First-principles data

BiSb3Se3Te3 (R3m), +1.6% uniaxial strain along [100]; B3LYP; calculated energy band gap 0.90 eV
copper(I) gallium oxide (Pna2_1), (100) in-plane biaxial strain of -1%; r²SCAN; calculated energy band gap 0.33 eV; vs lab value: unstrained CuGaO2 (Pna21): band gap 1.47 eV (powder, diffuse reflectance absorption edge)